Simulation summary

| Compound | Space group | System | Functional | V/N [A^3/atom] | experiment |
|---|---|---|---|---|---|
| Na2PtS2 | Cmc21 | - | r2SCAN+rVV10 | 19.6 | - |
| IrIn4I | P4/nbm | no spin | r2SCAN | 27.9 | - |
| Na2MnCl4 | Pbam | - | r2SCAN | 22.5 | volume = 22.66 Å³/atom (diffraction) |
| EuGa2 | Immm | - | r2SCAN | 22.4 | EuGa2 (Imma): volume = 22.55 Å³/atom (293 K, diffraction) |
| Na3LaBr6 (sodium lanthanum bromide) | C2 | - | r2SCAN+rVV10 | 31.5 | - |
| KSe (potassium selenide) | P-62m | - | r2SCAN | 34.8 | - |
| Pd2CuSn | Pmma | - | r2SCAN | 15.4 | - |
| ordered Mg0.5Zn0.5S | Pna21 | - | r2SCANh | 21.1 | - |